Simulation summary

Sn2Ge3Si3 in Pm, no. 6, -2.4% equibiaxial strain in (001); PBE; average volume per atom 24.4 A^3/atom
VSnS4 in P-3m1; PBE+D3(BJ); average volume per atom 19.7 A^3/atom
zincblende InSb, under uniaxial strain of +1% in the [001] direction; PET-OMat-S (machine-learned potential); average volume per atom 36.6 A^3/atom; vs experimental value: unstrained InSb (F-43m): volume 33.98 Å³/atom (diffraction)
Ti2CoAl3 in P4mm, no. 99, under 7.5 GPa; PET-MAD-S 1.6 (machine-learned potential); average volume per atom 13.8 A^3/atom
FeCr2S2Se2 in C2/m, no. 12, +1.6% equibiaxial strain in (001); MACE-MPA-0 (machine-learned potential); average volume per atom 18.2 A^3/atom
Ni2GeSi in Pmc2_1, no. 26, +1% equibiaxial strain in (010); PET-MAD-S 1.6 (machine-learned potential); average volume per atom 12.7 A^3/atom
Nb2GeSn in P-6m2, no. 187; PET-MAD-S 1.6 (machine-learned potential); average volume per atom 26.0 A^3/atom
InGaAs2 in P3m1, no. 156; MACE-MPA-0 (machine-learned potential); average volume per atom 26.8 A^3/atom
Al in Fm-3m, at 12 GPa; EAM (force field); average volume per atom 14.5 A^3/atom; vs experimental value: Al (Fm-3m) at ambient pressure: volume 16.41 Å³/atom (diffraction)
TiW in Cmmm, no. 65; PET-OMat-S (machine-learned potential); average volume per atom 16.2 A^3/atom
Nb2AsP in Imm2, -1% uniaxial strain along [001]; PBE; average volume per atom 16.8 A^3/atom
RuCo2NiSi8 in Cm, no. 8, under 4 GPa; GFN1-xTB (tight binding); average volume per atom 14.3 A^3/atom
SbInSe2Te in R3m, no. 160; LDA; average volume per atom 26.3 A^3/atom
InAl3NAs3 in Cm, no. 8; PBEsol; average volume per atom 20.1 A^3/atom
Al2B4N5As in P3m1, no. 156; PBE+D3(BJ); average volume per atom 10.6 A^3/atom
CaPd2P2 in I4/mmm; optB88-vdW; average volume per atom 17.2 A^3/atom
MgZn3O4 in P3m1, no. 156, under uniaxial strain of +3% in the [0001] direction; rigid-ion Morse (force field); average volume per atom 11.8 A^3/atom
Mg3P2 in P-3m1, no. 164; PW91; average volume per atom 20.1 A^3/atom; vs experimental value: Mg3P2 (Pn-3m): volume 20.75 Å³/atom (diffraction)
Ca6SiGeO2 in Imm2, no. 44, under uniaxial strain of +0.8% in the [100] direction; MACE-MPA-0 (machine-learned potential); average volume per atom 21.7 A^3/atom
W2N in P4_2/mnm, no. 136; r2SCAN; average volume per atom 12.5 A^3/atom
Al6PAs5 in Pm, no. 6; PBEsol; average volume per atom 22.5 A^3/atom
Ga3AlB2N6 in Amm2, no. 38, under 1 GPa; vdW-DF-cx; average volume per atom 11.8 A^3/atom
Zr2Ta3 in R-3m, no. 166; PET-OMat-S (machine-learned potential); average volume per atom 19.8 A^3/atom
SiC in P3m1, no. 156, +1.5% equibiaxial strain in (10-10); PET-OMAD-S (machine-learned potential); average volume per atom 10.6 A^3/atom; vs experimental value: unstrained SiC (24-layer polytype, R3m): volume 10.37 Å³/atom (diffraction)